LiAg2Cd (Fm-3m) by PET-MAD-S 1.6 (machine-learned potential) → formation energy from the elements -0.2 eV atom⁻¹
WMoGeSi₃ (No. 38) by SevenNet-l3i5 (machine-learned potential) → formation energy from the elements -0.3 eV atom⁻¹
Mg2CdSnZn4O8 (P1) by PBE+D3 → formation energy from the elements -1.7 eV atom⁻¹
IrPt₂PdSi₄ (No. 6) by DFT-PBE → formation energy from the elements -0.7 eV atom⁻¹
TiPdGe (No. 189) by DFT-PBE → formation energy from the elements -0.7 eV atom⁻¹
MgSiO3 (R32) by revPBE+D3 → formation energy from the elements -2.6 eV atom⁻¹ [experimental value: MgSiO3 (I): formation enthalpy = -1548.9 kJ/mol (298.15 K, HF solution calorimetry)]
SnZnSe₂ (No. 160) by PET-OMAD-S (machine-learned potential) (remark: doubtful: it includes the strain energy of another functional's geometry) → formation energy from the elements -0.4 eV atom⁻¹
MgZn4O5 (Cm) by DFT-r2SCAN → formation energy from the elements -1.9 eV atom⁻¹
zinc-blende aluminum phosphide (No. 216) by DFT-r2SCAN (remark: doubtful: it includes the strain energy of another functional's geometry) → formation energy from the elements -0.8 eV atom⁻¹ [experimental value: formation enthalpy = -39.8 kcal/mol (298 K)]
Y₂ScGaN₄ (No. 12) by DFT-PBE (remark: doubtful: it includes the strain energy of another functional's geometry) → formation energy from the elements -1.2 eV atom⁻¹
Ga4Al2AsP5 (P1) by MACE-MPA-0 (machine-learned potential) → formation energy from the elements -0.5 eV atom⁻¹
ZrWC₂ (No. 187) by r2SCAN+SOC (remark: doubtful: it includes the strain energy of another functional's geometry) → formation energy from the elements -0.5 eV atom⁻¹
ilmenite-type lithium tantalate by DFT-PBEsol → formation energy from the elements -2.8 eV atom⁻¹ [experimental value: LiTaO3 (rhombohedral, R3c): formation enthalpy = -1416 kJ/mol (powder, 298 K, oxide melt solution calorimetry with thermochemical cycle)]
Ti2TaVO8 (P1) by r2SCAN+D3(BJ)-ATM (remark: doubtful: it includes the strain energy of another functional's geometry) → formation energy from the elements -3.1 eV atom⁻¹
MgGeN2 (R3m) by DFT-PBEsol → formation energy from the elements -0.5 eV atom⁻¹
AlGa₂N₃ (No. 44) by r2SCAN+D4+SOC (remark: doubtful: it includes the strain energy of another functional's geometry) → formation energy from the elements -1.0 eV atom⁻¹